First-principles data

r2SCAN+rVV10 predicts that trigonal Bi$_2$TeY$_3$ in P-3m1 has a bulk modulus of 62 GPa. r2SCAN+rVV10, without spin-orbit coupling, over all directions gives beta-HfMo2O8 in C2/c a mean electron mass of 2.13 m_e. a thermal average over PBEsol's bands (fitted to HSE06's) gives Ca6SnO8 in Fm-3m an electrons' conductivity mass on HSE06's bands of 0.424 mₑ. r2SCAN, without spin-orbit coupling, over all directions gives tetragonal Nb$_2$O$_9$Sb$_2$Sr in I4/mmm a mean electron mass of 0.55 m_e. r²SCAN gives half-Heusler BiNdPd a shear modulus of 40 GPa and a Young's modulus of 102 GPa. r²SCAN predicts that orthorhombic GeIrNb in Pnma has a mean ε2 of the transitions between bands from 800 to 2500 nm of 35.7, a mean absorption of a small sphere in water from 700 to 1350 nm of 3.18 μm² per μm³ and a mean absorption of a small sphere in water from 400 to 700 nm of 10.9 μm² per μm³. r²SCAN gives MgAl2Ge2 in P-3m1 a width of the hyperbolic range of photon energy of 0.00 eV, a chroma C* of 7, a lightness L* of 78, a redness a* of -3, a yellowness b* of -6 and a least plasma energy over polarisations of 1.45 eV. r²SCAN gives Ce6PaO12 in R-3 a volume of 16 Å³/atom. r2SCAN+U predicts that orthorhombic CaMnO$_4$Sn (1 0 3) in Imma has an ionization energy of 4.0 eV. r2SCAN with independent particles and HSE06's gap, at 589 nm predicts that monoclinic Ca$_2$MoO$_6$Ta in P2$_1$/c has a birefringence at 589 nm, if that lies below the direct gap of 0.057 and a refractive index at 589 nm, if that lies below the direct gap of 2.42. r2SCANh gives foordite Nb$_2$O$_6$Sn a theoretical least direct gap of 2.65 eV, a theoretical band gap with spin-orbit coupling of 2.52 eV, a density of 5.72 g/cm³ and an energy above competing phases of -23 meV/atom. Measurements on it find a band gap of 2.4 eV. HSE06 gives CaZn2As2 in P-3m1 (carriers: electrons) a least vertical distance from the electrons' band to the next, near its edge, in HSE06, up to 5 eV of 0.53 eV. r2SCAN+rVV10 gives monoclinic AgBiO$_2$ in P2$_1$/m an energy of formation of -0.9 eV/atom. Boltzmann equation in r2SCAN predicts that orthorhombic LiN$_3$Si$_2$ in Cmc2$_1$ has a share of the lattice thermal conductivity that is tunnelling between modes at 300 K by the Boltzmann equation in r2SCAN of 0.56 %, a ratio of the best direction's lattice thermal conductivity to the worst's at 300 K by the Boltzmann equation in r2SCAN of 1.39, a lattice thermal conductivity in its worst direction at 300 K by the Boltzmann equation in r2SCAN of 50.70 W/(m K), a mean width of the phonons, as a share of their frequency, at 300 K by the Boltzmann equation in r2SCAN of 0.39 % and a mean lattice thermal conductivity in r2SCAN at 300 K of 62.73 W/(m K). AMSET without the carriers' screening of phonons (r2SCAN's bands fitted to HSE06's, with spin-orbit coupling) gives monoclinic Hg$_2$Se$_3$TeZn$_2$ in C2 a mobility of holes at 600 K by AMSET of 16 cm²/(V s), a peak power factor with holes at 600 K by AMSET of 10.1 μW/(cm K²), a Seebeck coefficient with 10¹⁹ holes per cm³ at 600 K by AMSET of 368 μV/K, a peak figure of merit with holes at 600 K for an assumed lattice of 0.39, a mobility of holes at 600 K by AMSET along the second-best axis of 15 cm²/(V s) and a rate at which polar phonons scatter holes in the pure crystal at 600 K of 171.9 per ps. r2SCAN+rVV10 predicts that monoclinic BaS$_5$Th$_2$ (0 1 0) in P2$_1$/c has an ionization energy of 6.0 eV. r²SCAN predicts that orthorhombic Ru$_2$Ta (1 0 0) in Pnma has a surface energy of 3.0 J/m2. Boltzmann equation in r2SCAN predicts that GaThSbO6 in P312 has a share of the lattice thermal conductivity that is tunnelling between modes at 300 K by the Boltzmann equation in r2SCAN of 2.32 %, a ratio of the best direction's lattice thermal conductivity to the worst's at 300 K by the Boltzmann equation in r2SCAN of 1.01, a lattice thermal conductivity in its worst direction at 300 K by the Boltzmann equation in r2SCAN of 9.93 W/(m K), a mean width of the phonons, as a share of their frequency, at 300 K by the Boltzmann equation in r2SCAN of 1.44 %, a mean lattice thermal conductivity at 300 K by the Boltzmann equation in r2SCAN of 9.97 W/(m K) and a mean lattice thermal conductivity in r2SCAN at 300 K in grains of 20 nm of 3.69 W/(m K). BSE on r2SCAN predicts that BaWN3 in P21/c has a linear dichroism of the N K edge of 2.18 Mb and a depth of the N K edge's first peak under the conduction band by the Bethe-Salpeter equation of 0.0 eV. a calculation of effective masses (r2SCAN on HSE06's structure, without spin-orbit coupling) gives orthorhombic AlCNSi in Pmn2$_1$ a distance from the electrons' edge to the other spin's of 0.00 eV, an electrons' distance to the next band at their edge of 0.03 eV, a holes' least distance to the next band, among the states near their edge of 0.12 eV, a hole mass in the lightest direction of 0.29 mₑ, a hole mass in the heaviest direction of 4.63 mₑ and a distance from the holes' edge to the other spin's of 0.00 eV. PBEsol predicts that ScZrBi in I4/mmm has a volume of 23 Å³/atom. Boltzmann equation in r2SCAN+rVV10, with S's mass set to 79 gives rhombohedral In$_2$MgS$_2$Se$_2$ in R-3m (temperature: 300, grain: 50, mass of: S, mass: 79.0) a mean lattice thermal conductivity at 300 K by the Boltzmann equation in r2SCAN, with one element's mass changed of 6.44 W/(m K), a lattice thermal conductivity in its best direction at 300 K by the Boltzmann equation in r2SCAN, with one element's mass changed of 8.94 W/(m K), a lattice thermal conductivity in its worst direction at 300 K by the Boltzmann equation in r2SCAN, with one element's mass changed of 1.43 W/(m K), a ratio of the best direction's lattice thermal conductivity to the worst's at 300 K by the Boltzmann equation in r2SCAN, with one element's mass changed of 6.26, a mean lattice thermal conductivity with one isotope of each element at 300 K by the Boltzmann equation in r2SCAN, with one element's mass changed of 6.52 W/(m K) and a mean width of the phonons, as a share of their frequency, at 300 K by the Boltzmann equation in r2SCAN, with one element's mass changed of 2.17 %. r2SCAN's bands fitted to HSE06's (with spin-orbit coupling) gives CuAu-ordered CuInS$_2$ in P-4m2 a band gap of the bands used, in HSE06 with spin-orbit coupling of 1.19 eV. r²SCAN predicts that monoclinic N$_5$OTi$_6$ in C2/m has a shear modulus of 176 GPa and a Young's modulus of 435 GPa. r²SCAN predicts that the (102) surface of Mn2GaGe in P21 has a surface energy of 1.1 J/m2. r2SCAN+U predicts that monoclinic AgMnO$_2$ in C2/m has a free path beyond which half of the heat is carried at 300 K by the Boltzmann equation in r2SCAN+U of 53.2 nm and a share of the heat-carrying phonons' scattering that is by four-phonon collisions at 300 K by the Boltzmann equation in r2SCAN+U of 14.9 %. r²SCAN predicts that cubic ordered In$_{1.5}$Ga$_{0.5}$O$_3$ in Ia-3 has a density of 6.90 g/cm³, an energy above competing phases of 37 meV/atom and a cohesive energy of 4.56 eV/atom. ensemble Monte Carlo (on r2SCAN's valleys corrected by HSE06) gives orthorhombic As$_2$Ba$_2$Zn in Ibam a mean velocity of electrons over their first 50 nm at 100 kV/cm of 0.42 10⁷ cm/s and a drift velocity of electrons at 100 kV/cm of 0.42 10⁷ cm/s. r2SCAN+DMFT at 600 K with a fixed double counting, paramagnetic, with an assumed rate for phonons gives Fe3Al in Fm-3m a resistivity at 600 K by DMFT of 197 μΩ cm and a Seebeck coefficient at 600 K by DMFT of -27.5 μV/K. r2SCAN+rVV10 predicts that monoclinic O$_6$ThTi$_2$ in C2/m has a volume of 13 Å³/atom. When it is measured, the volume is 12.84 Å³/atom (diffraction). r²SCAN gives monoclinic Na$_2$Sn$_3$Zn in Cm an energy of formation of -0.2 eV/atom. r²SCAN predicts that zeta-Nb$_2$O$_5$ (gap: own, wavelength: 589, thickness: 500) has a theoretical height of the onset of absorption above the band gap of 0.23 eV, a theoretical Kane energy of the transition across the least direct gap of 0.08 eV, a refractive index at 589 nm of 2.41 and a birefringence at 589 nm of 0.219. In the lab, it shows a refractive index of 2.64 (B, at 632.8 nm).